V2C (P4_2/mnm, no. 136)
functional: r2SCAN
ratio of the second-largest to the largest principal plasma energy: 1
solar absorptance α_s (flat surface): 42 %
luminous transmittance in daylight (10 nm film): 20 %
localized surface plasmon resonance quality factor −ε_1/ε_2 at 633 nm: 0.00
reflectance R at λ = 633 nm: 53 %
reflectance difference between polarizations at 633 nm: 8 points

ScGeSbTe4 (Pnma, no. 62)
functional: strained cells' stresses (r²SCAN)
longitudinal elastic stiffness given to AMSET: 37 GPa

Cs2CdSnTe4 (100) surface (C2/c, no. 15)
functional: r²SCAN+rVV10
surface formation energy: 0.28 J/m^2

CoRhP (F-43m)
functional: r2SCAN
magnetization M: 0.00 μ_B/atom

HfN (P63/mmc)
functional: r2SCAN
bulk modulus B: 279 GPa
measured: HfN (Fm-3m): bulk modulus 260 GPa

CdBi2 (P21/c)
functional: r²SCAN+rVV10
remark: with spin-orbit coupling
energy relative to the most stable decomposition products: 93 meV atom⁻¹

Sc2O3 (P-3m1, no. 164)
functional: HSE06
computed smallest direct band-gap energy E_g,dir: 5.64 eV
measured: Sc2O3 (Ia-3): band gap 6.3 eV

Cu7Be6 (I4/mmm, no. 139)
functional: r2SCAN
bulk modulus B: 156 GPa